Formula, Symmetry, System, lab value, Functional, Remark, Result
Zr4CrN5, R-3m, -, -, PBEsol, -, energy of formation -1.67 eV/atom
URh2Ge2 (uranium rhodium germanide), "P4/nmm, tetragonal", -, -, PBEsol+SOC, not the ground state; doubtful, net moment 0.23 μB/atom
La2NiO4, I4/mmm, -, "La2NiO4 (phase not stated): ordered moment = 1.68 μB (for Ni, neutron diffraction)", PBEsol, -, largest spin moment on one atom 1.196 μB
Al1 Ga1 S2 Te1, "Pmm2, orthorhombic", "+4.5% shear, axes [100] and [001]", -, SCAN0, -, computed smallest direct gap 4.174 eV
ScRhCoSi2 (scandium rhodium cobalt silicide), "C2, monoclinic", -, -, PBEsol, -, volume 14.3 Å³/atom
Ag3CuSe2 (silver copper selenide), "R32, rhombohedral", biaxially strained by -0.5% in the (11-20) plane, -, PBEsol, -, computed band gap 0.00 eV
ordered Si0.5Ge0.375Sn0.125, "Pmm2, orthorhombic", biaxially strained by +1.5% in the (010) plane, -, GFN1-xTB (tight binding), doubtful: the gap is so narrow that the bands may be crossed or inverted, computed smallest direct gap 0.161 eV
Li3 Sb1 Se4, "I4/mmm, tetragonal", -, -, SevenNet-l3i5 (machine-learned potential), -, volume 20.9 Å³/atom
stannite Cu2HgSiTe4, "I-42m, tetragonal", "+2% strain along [100], no Poisson relaxation", -, HSE06, -, computed band gap 0.76 eV
AgBiS2 (silver bismuth sulfide), "P4mm, tetragonal", -, "AgBiS2 (alloy, Fm-3m): band gap = 0.98 eV (295 K, UV-Vis-NIR absorption)", HSEsol, -, computed band gap 0.43 eV
intermetallic Rh3Ni3Ru2Al8, "P4/mmm, tetragonal", "P4/mmm ordering, 50% unlike pairs", -, PET-OMat-S (machine-learned potential), -, volume 13.0 Å³/atom
TaSe2 (tantalum selenide), "P-6m2, hexagonal", +4.5% biaxial (0001) strain at constant perpendicular cell length, "unstrained TaSe2 (2H, P63/mmc): band gap = 0 eV (a metal, no gap)", TASK, -, computed band gap 0.00 eV
Al1 Ga4 N1 P4, "P1, triclinic", biaxially strained by -2.4% in the (001) plane, -, PBEsol, -, "hole mass (harmonic mean over directions) 0.331 m_e; energy relative to the unstrained cell 12.45 meV/atom; mean in-plane stress, positive in tension -4.688 GPa"
ordered ScTe0.5S0.5, "R-3m, rhombohedral", lattice fixed to that of Y2TeS, -, HISS, -, computed band gap 0.00 eV
intermetallic ZrVCu2Sn4, "P4mm, tetragonal", -, -, HSE12s, -, density of states within about 0.2 eV of the Fermi level 0.320 states/eV per atom
Al5 As4 In1 P2, "P3m1, trigonal", uniaxially strained by +1% along [1-100], -, PBEsol, -, mean electron mass 0.33 m_e
delta-Pd2Al3, P-3m1, -, -, rSCAN, -, computed band gap 0.00 eV
Br5 Ca4 Sb1, "C2/m, monoclinic", uniaxially strained by +1.5% along [010], -, HISS, -, mean electron mass 0.48 m_e
TiSe5 (titanium selenide), "Cmcm, orthorhombic", biaxially strained by -1.2% in the (010) plane, -, rev-vdW-DF2, -, volume 23.7 Å³/atom
Br2 Cl2 Ge1, "C2/c, monoclinic", under 4.5 GPa, -, HSE06+D3, -, lattice constant a 11.15 Å; lattice constant b 5.047 Å; lattice constant c 9.960 Å; density 3.996 g/cm³; mean distance to the nearest neighbour 2.165 Å; shortest distance from Cl to its first shell of neighbours 2.110 Å
intermetallic NpAlGa, "P63/mmc, hexagonal", -, -, HSE06, -, net moment 1.47 μB/atom
intermetallic TiIr2, "I41/amd, tetragonal", -, -, SevenNet-l3i5 (machine-learned potential), -, volume 14.8 Å³/atom
CaLa2RhO6 (calcium lanthanum rhodium oxide), "R-3, rhombohedral", -, -, PBEsol+DMFT, -, computed band gap 0.00 eV
As1 F1 Sr1, "Cmcm, orthorhombic", -, -, r2SCAN, -, volume 20.8 Å³/atom